Calculated properties

* Eu (#229): rVV10 isotropic shear modulus 10.5 GPa, orientation-averaged Young's modulus 26.5 GPa, isotropic Poisson ratio ν 0.265, elastic constant C11 23.5 GPa, elastic constant C12 16.4 GPa, elastic constant C13 16.4 GPa [expt.: Eu (bcc, Im-3m): shear modulus 7.9 GPa (300 K), Young's modulus 18.2 GPa (298 K), Poisson's ratio 0.152]
* CdCr2Se4 spinel: optB86b-vdW elastic constant C33 91.4 GPa, elastic constant C44 32.5 GPa, elastic constant C66 32.5 GPa
* Li3NiCoMnO6 (#5): vdW-DF3-opt2 cell volume per atom 8.3 Å^3/atom
* rock-salt TaC (#225): rVV10 cell volume per atom 11.4 Å^3/atom [expt.: volume 11.04 Å³/atom (diffraction)]